ordered Si<sub>0.5</sub>Ge<sub>0.5</sub> (space group #44), neutral Li<sub>i</sub> defect, biaxial ε<sub>∥</sub> = -1.2% on (110), 32 atoms/cell | PBE | computed largest E<sub>g</sub> near the Fermi energy 0.449 eV | computed occupied-unoccupied gap 0.000 eV [measured: Si0.5Ge0.5 (alloy, amorphous): optical gap 1.43 eV (film, hydrogenated a-Si,Ge:H, about 50 at.% Ge, magnetron sputtered, Tauc plot)]
B3 AlSb, neutral Al<sub>Sb</sub> defect, 32-atom simulation cell | PBEsol | computed largest E<sub>g</sub> near the Fermi energy 0.809 eV | computed occupied-unoccupied gap 0.000 eV [measured: undoped AlSb (F-43m): band gap 1.63 eV (300 K, bulk)]
cubic perovskite CsCdF3 (space group Pm-3m), Al substituting for Cd, 1 in 7 | PBEsol | computed largest E<sub>g</sub> near the Fermi energy 3.154 eV | computed occupied-unoccupied gap 0.000 eV
InAlO<sub>3</sub> (space group #155), Zn<sub>In</sub> defect, substitution level 1/8 | PBEsol | computed largest E<sub>g</sub> near the Fermi energy 2.559 eV | computed occupied-unoccupied gap 0.000 eV
ordered Cd<sub>0.5</sub>Zn<sub>0.5</sub>Te (space group #160), neutral V<sub>Te</sub> defect (next to 3 Cd and 1 Zn), 28-atom simulation cell | HSE06@PBE | computed largest E<sub>g</sub> near the Fermi energy 1.842 eV | computed occupied-unoccupied gap 1.842 eV
ReAg2Cl6 (space group R-3), Cd substituting for Ag, 25% Cd | HSEsol (remark: doubtful) | computed largest E<sub>g</sub> near the Fermi energy 1.476 eV
CuAlCl<sub>4</sub> (space group #112), Hg<sub>Al</sub> defect, substitution level 1/4 | LDA | computed largest E<sub>g</sub> near the Fermi energy 1.969 eV | computed occupied-unoccupied gap 0.000 eV [measured: undoped CuAlCl4 (P-42c): optical gap 4.39 eV (powder, diffuse reflectance)]
AlPS<sub>4</sub> (space group #112), Sn<sub>Al</sub> defect, substitution level 1/4 | r2SCANh | computed largest E<sub>g</sub> near the Fermi energy 1.230 eV | computed occupied-unoccupied gap 0.869 eV | total magnetic moment per cell 1 μ_B | maximum spin magnetic moment on a single atom 0.195 μ_B